Computed values

According to r²SCAN, GeO2 (space group I-42d, No. 122) has an atomic volume of 16.0 Å³ per atom. Experimentally, GeO2 (P42/mnm) has a volume of 9.21 Å³/atom (diffraction).
According to r²SCAN, La2Mg3N4 (space group P-3m1, No. 164) has an atomic volume of 15.3 Å³ per atom.
At the r²SCAN level, Mn4CoGa3 (space group Im-3m, No. 229) shows an atomic volume of 13.8 Å³ per atom.
At the r²SCAN+rVV10 level, SnTe2 (space group P-3m1) (no spin) shows an atomic volume of 32.3 Å³ per atom.
According to r²SCAN+rVV10, In2HfGeTe6 (space group C2) has an atomic volume of 33.0 Å³ per atom.
At the r²SCAN level, Hf2NbO6 (space group P2_1/c, No. 14) shows an atomic volume of 11.4 Å³ per atom.
At the r²SCAN level, In6Mo7N14 (space group P63/m) shows an atomic volume of 11.6 Å³ per atom.
According to r²SCAN, Sc2MoO5 (space group P4/m, No. 83) has an atomic volume of 11.4 Å³ per atom.
According to r²SCAN, Rb5ZnGeBr3 (space group P21/m) has an atomic volume of 39.3 Å³ per atom.
According to r²SCAN+rVV10, CuSn2O3 (space group I4/mmm, No. 139) has an atomic volume of 12.7 Å³ per atom.
According to r²SCAN, Ni3Pt4 (space group I4/mmm, No. 139) has an atomic volume of 13.4 Å³ per atom.
At the r²SCAN+rVV10 level, AgBi2Te4 (space group R-3m, No. 166) shows an atomic volume of 34.1 Å³ per atom.
At the r²SCAN level, CaCr2Bi2 (space group I4/mmm, No. 139) shows an atomic volume of 25.0 Å³ per atom.
According to r²SCAN, Sr4O2(SO4)S (space group P1, No. 1) has an atomic volume of 17.9 Å³ per atom.
At the r²SCAN+U level, Cr2GeO5 (space group P4_1, No. 76) shows an atomic volume of 10.5 Å³ per atom.
According to r²SCAN+rVV10, Ir3Pt2P2 (space group Cmcm, No. 63) has an atomic volume of 14.5 Å³ per atom.
According to r²SCAN+U, RaMnFe4O8 (space group P31c, No. 159) has an atomic volume of 12.8 Å³ per atom.
At the r²SCAN level, ScSi3 (space group I4/mmm, No. 139) shows an atomic volume of 15.7 Å³ per atom.
According to r²SCAN+rVV10, Ti2SnO6 (space group P2_1/c, No. 14) has an atomic volume of 10.8 Å³ per atom.
According to r²SCAN, SrTh2H6 (space group P4/nmm, No. 129) has an atomic volume of 14.1 Å³ per atom.
According to r²SCAN+U, Sr2CoPdO4 (space group P4/mmm, No. 123) has an atomic volume of 17.3 Å³ per atom.
According to r²SCAN+U, LaMnHfO5 (space group P31m, No. 157) has an atomic volume of 13.0 Å³ per atom.
According to r²SCAN, TiVN2 (space group P6_3/mmc, No. 194) has an atomic volume of 9.1 Å³ per atom.
At the r²SCAN level, Co2RhSi (space group Pnma) shows an atomic volume of 11.8 Å³ per atom.